Calculated properties

* fluorite-type AuIn2, +0.75% [110] uniaxial strain: r2SCAN (remark: without LO-TO splitting) highest zone-center phonon 119 cm-1
* Ba2HfTaO6 (space group Fm-3m): r2SCAN bulk modulus 186 GPa
* manganese titanate-I: PBEsol volume 10 Å³/atom [experiment: volume = 10.89 Å³/atom (diffraction)]
* Ba2HgS2Br2 (space group C2/m): mBEEF formation energy -1.9 eV/atom